{"compound": "Gd211", "space_group": "#62", "method": "HSE06", "calculated bandgap [eV]": 3.6}
{"compound": "strontium aluminum niobate", "space_group": "#225", "method": "PBE0", "calculated bandgap [eV]": 5.4}
{"compound": "CaZn₂N₂", "space_group": "#164", "system": "based on the r2SCAN crystal structure", "measured": "band gap = 1.92 eV (trigonal, isostructural to CaMg2N2, ceramic, 300 K, photoluminescence)", "method": "an optimally tuned hybrid with spin-orbit coupling", "calculated bandgap [eV]": 1.8}
{"compound": "LaVI₅O₁₆", "space_group": "#14", "method": "BEEF-vdW", "calculated bandgap [eV]": 1.3}
{"compound": "Sr₂CuO₂Br₂", "space_group": "#139", "method": "PBE+D3", "calculated bandgap [eV]": 0.0}
{"compound": "CsBa₂SnS₄Cl", "space_group": "#14", "measured": "CsBa2SnS4Cl (α, monoclinic): band gap = 2.6 eV", "method": "r²SCAN", "calculated bandgap [eV]": 3.1}
{"compound": "cubic BaSnO3", "space_group": "Pm-3m", "system": "on the r2SCAN structure", "measured": "band gap = 3.1 eV (perovskite)", "method": "PBEsol with ACBN0's U's", "calculated bandgap [eV]": 3.1}
{"compound": "silver tantalate", "space_group": "#161", "method": "PBE", "calculated bandgap [eV]": 2.0}
{"compound": "Ba₂YInTe₅", "space_group": "#36", "system": "geometry: r2SCAN-rVV10", "measured": "band gap = 1.36 eV (powder, diffuse reflectance)", "method": "HISS", "calculated bandgap [eV]": 1.7}
{"compound": "TlInP₂Se₆", "space_group": "#2", "system": "geometry: r2SCAN-rVV10", "method": "DD-RSH-CAM with spin-orbit coupling", "calculated bandgap [eV]": 2.4}
{"compound": "TlSe-type thallium indium ditelluride", "measured": "band gap = 0.86 eV (indirect)", "method": "RPBE", "calculated bandgap [eV]": 1.0}
{"compound": "cuprous chromite", "space_group": "#166", "measured": "band gap = 3.2 eV", "method": "r²SCAN", "calculated bandgap [eV]": 1.9}